DFT results

In2Ag3Sn2 [C2/m] (+0.75% shear strain between [100] and [010]) was studied in PBE+SOC, where its density of states within about 0.2 eV of the Fermi level equals 0.339 states/eV per atom, its energy relative to the unstrained cell equals 0.010 meV/atom and its shear stress equals 0.041 GPa.

Within PET-OMat-S (machine-learned potential), CdHgSSe [Pmm2] (+3.6% biaxial strain in the (001) plane) is found to have a volume of 28.9 Å³ per atom.

Within GFN1-xTB (tight binding), Ga4P3N [P-43m] is found to have a bulk modulus of 72 GPa.

V4CN3 [Pm-3m] (-1.2% uniaxial strain along [001]) was studied in GFN1-xTB (tight binding), where its energy relative to the unstrained cell equals 0.641 meV/atom and its uniaxial stress, positive in tension equals -3.297 GPa.

Tl2MoO6 [P-31m] was studied in PET-OMat-S (machine-learned potential), where its bulk modulus equals 145 GPa.

Si3C2Ge [P3m1] was studied in MACE-MPA-0 (machine-learned potential), where its lowest optical phonon at the zone centre (negative if imaginary) equals 41.44 cm⁻¹.

A sheet of TiSnSe4 was studied in WC, where its work function equals 5.92 eV.

Within GGA-PBEsol, Ge2SiN4 [Cc] (-1.5% biaxial strain in the (001) plane) is found to have a volume of 10.5 Å³ per atom.

Within rSCAN, La2Au2GeSn [P3m1] (remark: doubtful) is found to have a density of states within about 0.2 eV of the Fermi level of 0.160 states/eV per atom.

Experiment gives ZrSiO4 (I41/amd) a volume of 10.91 Å³/atom (diffraction). ZrSiO4 [P-4m2] was studied in rigid-ion Morse (force field), where its volume equals 10.8 Å³ per atom.

TiWRuAl2 [I4mm] (+2% uniaxial strain along [100], other dimensions held) was studied in r²SCAN, where its mean distance to the nearest neighbour equals 2.650 Å, its shortest distance from W to its first shell of neighbours equals 2.685 Å and its longest distance from W to its first shell of neighbours equals 3.197 Å.

VWCP [R3m] was studied in PET-OMAD-S (machine-learned potential), where its shear modulus (Hill average) equals 80.24 GPa, its Young's modulus (Hill average) equals 215.5 GPa, its elastic constant C11 equals 336.7 GPa, its elastic constant C12 equals 127.2 GPa, its elastic constant C13 equals 199.6 GPa and its elastic constant C33 equals 344.6 GPa.